{"formula": "1T-SiTe₂", "xc": "DFT-HSE06", "calculated electronic band gap [eV]": 0.00}
{"formula": "tetragonal AgPd₂Mn", "sg": "P4/mmm", "case": "P = 16 GPa", "xc": "DFT-r2SCAN", "calculated electronic band gap [eV]": 0.00}
{"formula": "trigonal Cu₂SrGeSb₂", "sg": "P3̄m1", "case": "+2% biaxial strain in (0001), no Poisson relaxation", "xc": "DFT-HSE06", "calculated electronic band gap [eV]": 0.00}
{"formula": "orthorhombic ordered Hf₀.₅Ti₀.₅Cr₂", "sg": "Pmma", "case": "-3% uniaxial deformation along [100]", "xc": "DFT-HSE06", "calculated electronic band gap [eV]": 0.00}
{"formula": "trigonal Zr₃S₃Se₂Te", "sg": "P3m1", "case": "lattice parameters set to Ti₃S₃Se₂Te values", "xc": "HSE06+D3(BJ)", "calculated electronic band gap [eV]": 0.00}
{"formula": "tetragonal Cr₄CN", "sg": "I4̄m2", "xc": "DFT-PBEsol", "calculated electronic band gap [eV]": 0.00}
{"formula": "ZrIrSb", "sg": "P-62m", "xc": "DFT-HSE06", "calculated electronic band gap [eV]": 0.00, "expt.": "ZrIrSb (F-43m): optical gap 1.9 eV (diffuse reflectance)"}
{"formula": "trigonal RhSrNaF₆", "sg": "P312", "case": "+2.4% biaxial strain in (0001), no Poisson relaxation", "xc": "DFT-HSE06", "calculated electronic band gap [eV]": 4.61}
{"formula": "TiNb2Ge", "sg": "Cmcm", "xc": "LDA+SOC", "calculated electronic band gap [eV]": 0.00}
{"formula": "tetragonal PbNi₅Si", "sg": "P4/mmm", "xc": "DFT-HSE06", "calculated electronic band gap [eV]": 0.00}
{"formula": "MnFe4Pt3", "sg": "Pmm2", "case": "on the lattice of MnFe4Ni3", "xc": "DFT-HSE06", "remark": "doubtful: it relaxed to a cell whose proportions differ from the given one's by over 8%", "calculated electronic band gap [eV]": 0.00}
{"formula": "MnIr2Al3", "sg": "P4/mmm", "xc": "DFT-r2SCAN", "calculated electronic band gap [eV]": 0.00}
{"formula": "L12 PtNi3", "sg": "Pm-3m", "case": "+2% biaxial strain in the (111) plane, other dimensions held", "xc": "WC", "calculated electronic band gap [eV]": 0.00}
{"formula": "Sc3Pd2Hg", "sg": "P4/mmm", "case": "on the lattice of Sc3Cu2Hg", "xc": "HSE12s", "calculated electronic band gap [eV]": 0.00}
{"formula": "monoclinic AgCa₂SbS₄", "sg": "P2/m", "xc": "revTPSS", "calculated electronic band gap [eV]": 1.04}
{"formula": "orthorhombic Cu₂Gd", "sg": "Imma", "case": "biaxial ε∥ = +3%, (001) plane", "xc": "DFT-r2SCAN", "calculated electronic band gap [eV]": 0.00}